Simulation summary

orthorhombic LaTaO4 | DFT-r2SCAN (remark: without LO-TO splitting) | highest phonon wavenumber at q = 0 (without LO–TO splitting) 828 1/cm; vs observed: LaTaO4 (P21/c): highest zone-centre phonon = 832 cm⁻¹ (polycrystal, 97.5% dense, infrared reflectivity fit)
hexagonal RbBaBi [#194], at the lattice parameters of RbBaSb | DFT-PBEsol (remark: doubtful: the gap is so narrow that the bands may be crossed or inverted) | calculated smallest direct gap 0.107 eV